Calculated properties

DFT-PBE gives ordered Ge1.5Si1.5N4 (Cc) (remark: doubtful: it includes the strain energy of another functional's geometry) an energy of formation of -0.60 eV per atom.
MACE-MPA-0 (machine-learned potential) predicts that TaHf2TiO8 (P2) has a volume of 13.4 Å³ per atom.
PET-OMat-S (machine-learned potential) predicts that TiNbAl6 (P4/mmm) has a volume of 15.9 Å³ per atom.
DFT-PBEsol gives Ti3VO8 (Cmmm) (-1.2% biaxial strain in the (100) plane) (remark: doubtful: the average over energy may be far from the value at the Fermi level itself, and can even change the other way) a density of states within about 0.4 eV of the Fermi level of 0.289 states/eV per atom and a spin polarisation near the Fermi level of 81.86 %.
DFT (LDA) gives ordered MgGe0.5Si0.5N2 (Pc) an energy of formation of -1.21 eV per atom.
DFT-r2SCAN gives Al3YO6 (R3) (+2.4% uniaxial strain along [0001], other dimensions held) a calculated band gap of 5.87 eV.
PET-MAD-S 1.6 (machine-learned potential) gives PtNi3Si4 (Pm) a volume of 12.8 Å³ per atom.
DFT-PBEsol predicts that MgFBr (P63/mmc) (+2.4% uniaxial strain along [1-100]) has a hole mass (harmonic mean over directions) of 1.556 m_e, an energy relative to the unstrained cell of 0.151 meV/atom and a uniaxial stress, positive in tension of 0.112 GPa.
DFT-PBEsol predicts that ordered AlP0.5As0.5 (R3m) has a volume of 22.1 Å³ per atom.
HSE06@PBE gives Zn5MgO6 (P3m1) a calculated band gap of 2.81 eV.
PBE+D3(BJ) predicts that PtSSe (C2/m) (+3% biaxial strain in the (010) plane) has a volume of 19.7 Å³ per atom.
DFT-PBE gives Pt6Ge2Si (P-6) a density of states within about 0.2 eV of the Fermi level of 0.211 states/eV per atom.
When NbSi2 (P6222) is measured, the formation enthalpy is -32.1 kcal/mol (298 K). MACE-MPA-0 (machine-learned potential) predicts that NbSi2 (niobium disilicide) (P6/mmm) has an energy of formation of -0.06 eV per atom.
MACE-MPA-0 (machine-learned potential) predicts that InBSb2 (R3m) has an elastic constant C44 of 19.13 GPa, a Poisson's ratio (Hill average) of 0.336, a Vickers hardness (empirical estimate) of 2.167 GPa, a longitudinal speed of sound in a polycrystal of 3.150 km/s, a transverse speed of sound in a polycrystal of 1.566 km/s and an elastic Debye temperature of 176.2 K.
AM05 predicts that ordered Cd0.8Zn0.2S0.4Se0.6 (Imm2) has a volume of 26.0 Å³ per atom.
PET-OMat-S (machine-learned potential) predicts that NbTaCN (Pmm2) (+2.4% biaxial strain in the (010) plane) has a lowest optical phonon at the zone centre (negative if imaginary) of 155.6 cm⁻¹.
HSE06+D3(BJ) predicts that a two-dimensional (2D) nanosheet of ordered TlGaSe0.5S0.5Te has a calculated smallest direct gap of 1.770 eV.
HSE06@PBE predicts that Ruddlesden-Popper ZrSr2O4 (+2.4% biaxial strain in the (001) plane) has a calculated smallest direct gap of 5.134 eV.
Experiment gives Pt2Si (I4/mmm) at ambient pressure a density of 16.268 g/cm³ (X-ray). DFT-PBEsol predicts that Pt2Si (diplatinum silicide) (P63/mmc) (at 16 GPa) has a lattice constant a of 4.078 Å, a lattice constant c of 5.638 Å, a density of 17.10 g/cm³ and a mean distance to the nearest neighbour of 2.485 Å.
PET-OMat-S (machine-learned potential) gives ilmenite-type zinc metastannate (R-3) (+3% biaxial strain in the (0001) plane) an energy relative to the unstrained cell of 20.56 meV/atom and a mean in-plane stress, positive in tension of 9.008 GPa.
r2SCAN+rVV10 gives CdGeCO (P3m1) a volume of 15.1 Å³ per atom.
DFT-PBEsol gives ordered Zr0.5Ti0.5TaSi (Amm2) (at 12 GPa) a density of states within about 0.2 eV of the Fermi level of 0.798 states/eV per atom.
GFN1-xTB (tight binding) gives ZrSi3CGe3 (R3m) (remark: doubtful: it relaxed to a cell whose proportions differ from the given one's by over 8%) a density of states within about 0.2 eV of the Fermi level of 0.486 states/eV per atom, an elastic constant C11 of 85.88 GPa, an elastic constant C12 of 72.48 GPa, an elastic constant C13 of 62.91 GPa, an elastic constant C33 of 195.2 GPa and an elastic constant C44 of -27.21 GPa.
Experimentally, ZrO2 (monoclinic, P21/c) has a highest zone-centre phonon of 753 cm⁻¹ (powder, Raman spectroscopy). MACE-MPA-0 (machine-learned potential) gives anatase-type zirconia (remark: without LO-TO splitting) a top optical phonon of 541 cm⁻¹.
PET-MAD-S 1.6 (machine-learned potential) predicts that Zn2CaTe3 (P3m1) (at 2 GPa) has a volume of 31.4 Å³ per atom.
GFN1-xTB (tight binding) predicts that ordered InSb0.2As0.8 (Cm) (remark: without LO-TO splitting) has a top optical phonon of 230 cm⁻¹.
DFT-PBEsol gives NbZrPb2O6 (P4/mmm) (+3% uniaxial strain along [001]) a lattice constant a of 4.058 Å, a lattice constant c of 8.410 Å, a density of 8.328 g/cm³, a mean distance to the nearest neighbour of 2.199 Å, a shortest distance from O to its first shell of neighbours of 2.029 Å and a longest distance from O to its first shell of neighbours of 2.164 Å.
GFN1-xTB (tight binding) gives PtCo3Si4 (R3) a bulk modulus of 146 GPa.
DFT (LDA) gives Pb2SiC (Pmm2) (-3.6% uniaxial strain along [001], other dimensions held) a density of states within about 0.2 eV of the Fermi level of 0.341 states/eV per atom and a mean Fermi velocity of 9.116 10⁵ m/s.
PBE+D3(BJ) predicts that SnVS4 (P3m1) (-0.5% biaxial strain in the (0001) plane) has a volume of 19.7 Å³ per atom.
Experiment gives FeF2 (amorphous) a saturation moment per atom of 1.3 μB (film, approximate; saturated at high field, below 21 K, magnetization). DFT (LDA) predicts that FeF2 (iron(II) fluoride) (P42/mnm) (-2% uniaxial strain along [110]) (remark: not the ground state) has a net moment of 1.33 μB per atom.
DFT-PBE gives Al2Hf3Ca3C2 (P-4m2) (-0.5% uniaxial strain along [110]) a lattice constant a of 4.648 Å, a lattice constant c of 9.485 Å, a density of 5.945 g/cm³, a mean distance to the nearest neighbour of 2.492 Å, a shortest distance from C to its first shell of neighbours of 2.177 Å and a longest distance from C to its first shell of neighbours of 2.565 Å.